First-principles data

LiIn (No. 221)
functional: DFT (PBEsol)
bulk modulus: 38 GPa
experiment: bulk modulus 46 GPa (β-brass type, high-pressure phase, zero-pressure value from fit)

Pt4Bi7Sb (No. 146)
functional: SevenNet-l3i5 (machine-learned potential)
bulk modulus: 87 GPa

tellurium (No. 152)
functional: DFT-LDA
bulk modulus: 41 GPa
experiment: bulk modulus 23 GPa (298 K)

wurtzite InP (P63mc)
functional: AM05
bulk modulus: 64 GPa
experiment: InP (F-43m): bulk modulus 72.47 GPa

Nb3Mo3PtAl (No. 25)
functional: PET-OMat-S (machine-learned potential)
bulk modulus: 193 GPa

CdInAlO4 (R3m)
functional: SevenNet-l3i5 (machine-learned potential)
bulk modulus: 151 GPa

MgZnCl4 (No. 10)
functional: SevenNet-0+D3(BJ) (machine-learned potential)
bulk modulus: 22 GPa

Ti3Fe6Sn2C (No. 164)
functional: PET-OMat-S (machine-learned potential)
bulk modulus: 161 GPa

rutile-type silica
functional: r2SCAN+D3(BJ)-ATM
bulk modulus: 316 GPa
experiment: bulk modulus 298 GPa (stishovite, isothermal, derived from shock data, shock Hugoniot data)

cubic lead hafnate (No. 221)
functional: DFT (PBE)
bulk modulus: 164 GPa
experiment: PbHfO3 (orthorhombic perovskite, Pbam): bulk modulus 142 GPa

InGa2PAs2 (P3m1)
functional: r2SCAN meta-GGA
bulk modulus: 69 GPa

GaAlSb2 (P3m1)
functional: DFT (PBE)
bulk modulus: 47 GPa

SnZrS2Se2 (No. 164)
functional: PET-OMat-S+D3(BJ) (machine-learned potential)
bulk modulus: 37 GPa

h-scandium nitride, initial structure: wurtzite
functional: PET-OMat-S+D3(BJ) (machine-learned potential)
bulk modulus: 165 GPa
experiment: ScN (Fm-3m): bulk modulus 221 GPa (powder, synchrotron XRD in a diamond anvil cell to 53.9 GPa)

altaite (lead telluride)
functional: revTPSS
bulk modulus: 43 GPa
experiment: bulk modulus 38.9 GPa (6-coordinated)

MoSiC2 (P3m1)
functional: r2SCAN meta-GGA
bulk modulus: 230 GPa